| formula | symmetry | system | theory | remark | result | expt. |
|---|---|---|---|---|---|---|
| TiPtSi2 | No. 31 | (100) surface, 8.1 Å film | PBE | - | density of states within about 0.2 eV of the Fermi level 0.499 states/eV per atom | - |
| diamond-cubic Ge | Fd-3m | - | r2SCAN | - | volume 22.8 Å³/atom | volume 22.63 Å³/atom (298 K, diffraction) |
| Li2Zn | No. 160 | (11-20) surface, 10.0 Å film | PBEsol | - | work function 2.84 eV | - |
| TaNb2WO8 | Cmm2 | - | PBEsol | - | density of states within about 0.4 eV of the Fermi level 0.410 states/eV per atom; shear modulus (Hill average) 104.3 GPa; Young's modulus (Hill average) 276.8 GPa | - |
| Li2BiAsO6 | No. 146 | - | GW (G0W0 from PBE) | - | computed band gap 3.00 eV | - |
| SrMn2As2 | No. 164 | (11-20) surface, 7.9 Å film | r2SCAN | not the ground state; doubtful: it includes the strain energy of another functional's geometry | surface energy 0.68 J/m2 | - |
| LiInAsCl | R3m | (11-20) surface, 6.3 Å film | PBEsol | - | surface energy 0.46 J/m2 | - |
| β-tridymite SiO2 | P63/mmc | - | PBEsol | - | lattice constant a 5.259 Å; lattice constant c 8.583 Å; density 1.941 g/cm³; mean distance to the nearest neighbour 1.610 Å; mean distance from Si to its 4 nearest neighbours 1.610 Å | a = 5.03, c = 8.22 Å (high tridymite, high-temperature form), density 2.22 g/cm³ (β-tridymite) |
| AgAl | No. 166 | (11-20) surface, 4.4 Å film | PET-MAD-S 1.6 (machine-learned potential) | - | surface energy 1.17 J/m2 | - |
| CdHg2Zn2Te5 | Imm2 | - | PBEsol | - | lattice constant a 4.470 Å; lattice constant b 4.473 Å; lattice constant c 31.70 Å | - |
| CSi3 | No. 156 | - | MEAM (force field) | - | volume 15.1 Å³/atom | - |
| MgZn2Te3 | No. 115 | - | rSCAN | - | computed widest gap near the Fermi level 2.088 eV; computed gap between filled and empty levels 2.088 eV | - |
| CrN | I4/mmm | - | r²SCAN+rVV10 | - | largest spin moment on one atom 2.283 μB | CrN (NaCl type): ordered moment 2.4 μB (for Cr, low temperature, neutron diffraction) |
| Ga3AlAs4 | Cm | - | PBEsol | - | computed smallest direct gap 0.331 eV | Ga0.75Al0.25As (alloy, F-43m): band gap 1.81 eV (film, 300 K, direct, reflectivity) |
| MgZnCd4O6 | No. 8 | - | HSE06 | - | computed band gap 1.64 eV | - |
| In2GaAsP2 | No. 9 | (010) surface, 12.3 Å film | PBEsol | - | electron affinity 4.13 eV | - |
| AlInGa2S6 | No. 146 | - | SCAN | - | hole mass (harmonic mean over directions) 0.629 m_e | - |
| IrNi2Au | No. 47 | (110) surface, 4.3 Å film | PET-OMat-S (machine-learned potential) | - | surface energy 1.59 J/m2 | - |
| NiGe | - | film with its surfaces parallel to the (100) planes, about 8 Å thick | PBEsol | - | density of states within about 0.2 eV of the Fermi level 0.569 states/eV per atom | - |
| Ge7C | No. 215 | - | PET-OMAD-S (machine-learned potential) | - | longitudinal speed of sound in a polycrystal 5.030 km/s; transverse speed of sound in a polycrystal 2.802 km/s; elastic Debye temperature 344.4 K | - |
| CsTlAgTiF6 | No. 216 | - | PBE | doubtful: the cell and its end members may not have kept one structure | energy of mixing from Tl2AgTiF6 and Cs2AgTiF6 in the Fm-3m structure 6.361 meV/atom | - |
| rock-salt LuSe | Fm-3m | (110) surface, 5.9 Å film | PET-OMat-S (machine-learned potential) | - | surface energy 0.64 J/m2 | - |
| L12 Mg3Sn | - | (111) surface, 5.1 Å film | PBEsol | - | mean distance to the nearest neighbour 3.098 Å; distance between the film's outermost nuclei 2.623 Å; shortest distance between two atoms 3.098 Å | - |
| Ti8CN3 | Cmmm | S substituting for N (site 2 of 2), 1 in 6 | r2SCAN | doubtful: it includes the strain energy of another functional's geometry | substitution energy 2.13 eV | - |